titanium dioxide (TiO2) (P3221, trigonal), (0001) plane strained biaxially by -0.8% by DFT-PBE (remark: without LO-TO splitting) -> highest optical phonon frequency at Γ 958 1/cm [observed: unstrained TiO2 (rutile, P42/mnm): highest zone-centre phonon = 826 cm⁻¹ (single crystal, B2g mode)]
B2NP (P-6m2, hexagonal) by GFN1-xTB (tight binding) (remark: doubtful: it relaxed to a cell whose proportions differ from the given one's by over 8%; without LO-TO splitting) -> highest optical phonon frequency at Γ 1359 1/cm
manganese(II) bromide (MnBr2), 2D sheet, in the MnCl2 lattice by DFT-PBE (remark: without LO-TO splitting) -> highest optical phonon frequency at Γ 244 1/cm
B4P2AsSb (Pmm2, orthorhombic), uniaxial strain ∥ [001]: +1% by GFN1-xTB (tight binding) (remark: without LO-TO splitting) -> highest optical phonon frequency at Γ 737 1/cm
magnesium zinc oxide (Mg3Zn4O7) (R3m, rhombohedral), ordered R3m structure with 29% unlike-atom pairs by rigid-ion Morse (force field) (remark: without LO-TO splitting) -> highest optical phonon frequency at Γ 715 1/cm
YTaO4 (P-4m2) by MACE-MPA-0 (machine-learned potential) (remark: without LO-TO splitting) -> highest optical phonon frequency at Γ 655 1/cm [observed: YTaO4 (M fergusonite (monoclinic)): highest zone-centre phonon = 825 cm⁻¹ (Raman-active modes only, Raman spectroscopy)]
copper scandium gallium oxide (Cu2ScGaO4) (P-3m1, trigonal) by DFT (r2SCAN) (remark: without LO-TO splitting) -> highest optical phonon frequency at Γ 753 1/cm
Cd2Sn2SeTe3 (P4/mmm, tetragonal) by MACE-MPA-0 (machine-learned potential) (remark: without LO-TO splitting) -> highest optical phonon frequency at Γ 117 1/cm
Fe2PdPt3Ni2 (Pmmm) by EAM (force field) (remark: without LO-TO splitting) -> highest optical phonon frequency at Γ 248 1/cm
L10 AuAg, uniaxial strain ∥ [100]: +1.5% by PBE+D3(BJ) (remark: without LO-TO splitting) -> highest optical phonon frequency at Γ 170 1/cm
4H-germanium by GFN1-xTB (tight binding) (remark: without LO-TO splitting) -> highest optical phonon frequency at Γ 231 1/cm [observed: Ge (Fd-3m): highest zone-centre phonon = 301 cm⁻¹ (Raman spectroscopy)]
CdZnSeTe (R3m), -1.6% biaxial strain in the (0001) plane by Stillinger-Weber (force field) (remark: without LO-TO splitting) -> highest optical phonon frequency at Γ 302 1/cm
intermetallic KRbAu2 (Fm-3m, cubic), -2.4% biaxial strain parallel to (001), zero out-of-plane strain by MACE-MPA-0 (machine-learned potential) (remark: without LO-TO splitting) -> highest optical phonon frequency at Γ 104 1/cm
ZrSSe (C2/m, monoclinic), uniaxial strain ∥ [010]: +0.75% by PBE+D3(BJ) (remark: without LO-TO splitting) -> highest optical phonon frequency at Γ 309 1/cm
ruthenium cobalt nickel silicide (RuCo2NiSi8) (P2/m, monoclinic) by DFT-PBE (remark: without LO-TO splitting) -> highest optical phonon frequency at Γ 381 1/cm
platinum indium phosphide (Pt2InP) (Pmn21, orthorhombic) by PET-OMAD-S (machine-learned potential) (remark: without LO-TO splitting) -> highest optical phonon frequency at Γ 400 1/cm